Calculated properties

| compound | space group | functional | volume [Å³/atom] | measured |
|---|---|---|---|---|
| cadmium aluminum sulfide | Imma | DFT (r2SCAN) | 24.1 | CdAl2S4 (I-4): volume 22.82 Å³/atom (diffraction) |